Computed values

Rb5SrK2Zn4Ge4 (space group P1), close pair by PBEsol+D3(BJ) => maximum site-projected spin moment 0.000 μ_B
Rb2Zn2OS2 (space group C2/m), neutral Zn vacancy, 28-atom cell by r2SCAN (remark: doubtful) => maximum site-projected spin moment 0.728 μ_B
chalcopyrite copper aluminum sulfide, Se incorporated on the Al sublattice, sublattice concentration 1/8 by r2SCAN => maximum site-projected spin moment 0.193 μ_B
Na2CrF4 (space group P21/c) by SCAN+rVV10 => maximum site-projected spin moment 3.723 μ_B
6H-perovskite Ba3LaO9Ru2 by r2SCAN => maximum site-projected spin moment 0.885 μ_B; vs experiment: ordered moment = 1.4 μB (6-layer polytype, for Ru, 1.6 K, neutron powder diffraction)
CrOCl (space group Pmmn) by rev-vdW-DF2 => maximum site-projected spin moment 2.832 μ_B
Ga2GeO5 (space group No. 58), Nb incorporated on the Ge sublattice, sublattice concentration 1/4 by HSE06 (remark: doubtful: differences from other cells or methods may come from unequal k-meshes, smearings or other settings) => maximum site-projected spin moment 0.500 μ_B
V2Ti2O7 (space group P-1), (010) surface, 10.0 Å film by HSE06 => maximum site-projected spin moment 1.605 μ_B
Ag2FeS4Si (space group No. 7) by r2SCAN => maximum site-projected spin moment 3.360 μ_B
AuSbSr2 (space group No. 225), neutral Au monovacancy, periodic cell with 32 atoms by TASK => maximum site-projected spin moment 0.012 μ_B
Cl2CuH4O4Pb2 (space group No. 99) by PBEsol+SOC => maximum site-projected spin moment 0.605 μ_B, maximum absolute site-resolved orbital moment m_orb 0.125 μ_B
cobalt(II) pyrophosphate (space group No. 12) by r2SCAN => maximum site-projected spin moment 2.682 μ_B
MoSe2Te2V (space group No. 187), Ga incorporated on the vanadium sublattice, sublattice concentration 1/4 by HSE06+D3(BJ) => maximum site-projected spin moment 1.525 μ_B
Al15As16Cd4GeS4 (space group No. 160) by TM (remark: doubtful: the moment doesn't fit the electron count, so bands are partly filled on this k-mesh) => maximum site-projected spin moment 0.109 μ_B
NpOSe (space group No. 129), (100) facet, 3.8 Å thin film by PBEsol (remark: doubtful: the result may have an error that comes from the set-up or the analysis) => maximum site-projected spin moment 2.669 μ_B
Ag2FeSnSe4 (space group Pmn21) by HSE06 (remark: not the ground state) => maximum site-projected spin moment 3.459 μ_B